Calculated properties

Pb2SSe in P4/mmm
functional: BLYP
calculated smallest valence-to-conduction band gap at the same k-point: 0.624 eV
experiment: PbS0.5Se0.5 (alloy, Fm-3m): band gap 0.33 eV (300 K)

O4SiSn in P-6m2
functional: MACE-MPA-0 (machine-learned potential)
remark: without LO-TO splitting
maximum zone-center phonon frequency (no LO-TO splitting): 1125 cm-1

3C-GaP, (110) plane strained biaxially by -1%
functional: DFT-PBEsol
harmonic average of the effective mass of holes over crystal directions: 0.213 m0
energy relative to the unstrained structure: 2.540 meV atom⁻¹
average in-plane stress (σxx + σyy)/2 (tensile > 0): -1.909 GPa
experiment: unstrained GaP (zincblende, F-43m): hole mass 0.5 m_e (300 K)

MnPS3, sheet, +1.5% biaxial strain in its plane
functional: DFT (r2SCAN)
conduction band minimum below the vacuum level: 4.86 eV

Co2PdPt in Cmmm, under uniaxial strain of +2% in the [001] direction
functional: DFT-PBE
magnetization M: 1.14 μB per atom

BaRu2P2 in I4/mmm, on the lattice of BaRu2As2
functional: DFT-PBE
ρ × λ parallel to the c axis: 31.37 10⁻¹⁶ Ω m²

AlGa2In2Sb5 in Imm2
functional: PBEsol+D3(BJ)
remark: doubtful: it includes the strain energy of another functional's geometry
ΔEf: 0.00 eV/atom

Ge2InScTe5 in P3m1
functional: rev-vdW-DF2
unit-cell parameter a: 4.211 angstrom
lattice constant c: 17.00 angstrom
density ρ: 5.998 g/cm3
average nearest-neighbour interatomic distance: 2.914 angstrom

Cd2Zn2S3Se in R3m, +1.5% uniaxial strain along [0001]
functional: r²SCANh
calculated smallest valence-to-conduction band gap at the same k-point: 1.423 eV

As2Ga4NP in Amm2
functional: GFN1-xTB (tight binding)
atomic volume: 20.7 Å³ per atom

CdNSbSi in P3m1
functional: DFT-PBE
unit-cell parameter a: 3.913 angstrom
lattice constant c: 6.565 angstrom
density ρ: 5.271 g/cm3
average nearest-neighbour interatomic distance: 2.093 angstrom
shortest bond length from Si to its first coordination sphere: 1.711 angstrom
longest Si–neighbour distance in the first coordination sphere: 1.711 angstrom

C3GeSnTi3 in Pmmm
functional: DFT (LDA)
DOS within ~0.2 eV of EF: 0.288 states/eV per atom

Ba2FeNbO6 in I4/mmm
functional: PBE+U
remark: doubtful: it includes the strain energy of another functional's geometry
total energy minus that of the P4/mmm configuration in which 33% of pairs are unlike: -47.97 meV atom⁻¹

SrAl2ZrO6 in Imm2, +1.6% biaxial strain in the (001) plane
functional: DFT-PBE
calculated VBM–CBM gap: 3.53 eV

MgCdS2 in R-3m
functional: DFT (LDA)
remark: doubtful
harmonic average of the effective mass of holes over crystal directions: 0.725 m0

CdHgS8Zn6 in P3m1
functional: DFT-PBEsol
harmonic average of the effective mass of holes over crystal directions: 0.452 m0

WRuP2 in Pmn21
functional: DFT-PBEsol
DOS within ~0.2 eV of EF: 0.608 states/eV per atom

MoTe4W in P2_1/m, (001) plane strained biaxially by -1.6%
functional: DFT-PBEsol
DOS within ~0.4 eV of EF: 0.321 states/eV per atom

Sr2TaSnO6 in P4/mmm
functional: DFT-PBEsol
atomic volume: 13.7 Å³ per atom

Ga2InO6Sc in R3
functional: SevenNet-l3i5 (machine-learned potential)
elastic modulus C44: 58.57 GPa
ν (Hill average): 0.319
polycrystalline P-wave velocity: 6.526 km/s
polycrystalline transverse sound velocity: 3.364 km/s
θD from elastic constants: 500.4 K

GaS in P6_3mc
functional: PBE+D3(BJ)
atomic volume: 21.5 Å³ per atom
experiment: GaS (P63/mmc): volume 21.57 Å³/atom (diffraction)

NiAs-type BiPt
functional: RPBE
DOS within ~0.2 eV of EF: 0.511 states/eV per atom
Fermi-surface average of vF: 8.355 10⁵ m/s

LaAlO3 in Imma, -2% biaxial strain in the (001) plane
functional: DFT-PBEsol
longest La–neighbour distance in the first coordination sphere: 2.967 angstrom
strain perpendicular to the (001) plane: 1.183 %

AlW in P3m1
functional: PET-OMAD-S (machine-learned potential)
ΔEf: 0.13 eV/atom

AlCoMnNi in P4mm
functional: SevenNet-l3i5 (machine-learned potential)
atomic volume: 11.7 Å³ per atom

ZrHfN2 in P4/mmm
functional: DFT-PBEsol
compression modulus: 280 GPa

Al2As2InSb in Cm
functional: HSE06@PBE
calculated smallest valence-to-conduction band gap at the same k-point: 1.234 eV

C3GePb4 in Amm2, (010) plane strained biaxially by -3%
functional: DFT-PBEsol
DOS within ~0.2 eV of EF: 0.201 states/eV per atom
energy relative to the unstrained structure: 15.49 meV atom⁻¹
average in-plane stress (σxx + σyy)/2 (tensile > 0): -3.588 GPa

Ge3Sn3N8 in Imm2
functional: HSE06@PBE
calculated smallest valence-to-conduction band gap at the same k-point: 1.251 eV

Pb3Se2Te in P-3m1, (0001) plane strained biaxially by -1.5%
functional: GFN1-xTB (tight binding)
energy relative to the unstrained structure: 3.273 meV atom⁻¹
average in-plane stress (σxx + σyy)/2 (tensile > 0): -1.289 GPa

CuZr in Pm-3m
functional: DFT-PBEsol
magnetization M: 0.00 μB per atom

AlGaPSb in Pmm2
functional: PBE0
remark: doubtful: the step to a band edge, which was taken from another method's bands, may not hold here
calculated VBM–CBM gap: 1.69 eV